Relaxed structures from a DFT study of GaP (F-43m) with Mg on 6.25% of the Ga sites (1.5×10²¹ cm⁻³); periodic array of neutral dopants, at the undoped r2SCAN lattice

They can include metastable forms, forms that only their symmetry keeps from distorting, and reference structures, such as a clean host or a free molecule. Many lattices were held, and may come from another functional.

A doped cell (Ga15MgP16), relaxed in r2SCAN on the undoped crystal's lattice:
{"group": "I-43m", "cell": {"a": 10.904}, "sites": [["Ga", "6b", 0, 0, 0.5], ["Ga", "24g", 0.0019, 0.2511, 0.2511], ["Mg", "2a", 0, 0, 0], ["P", "8c", 0.1303, 0.1303, 0.1303], ["P", "24g", 0.1238, 0.1238, 0.6257]]}
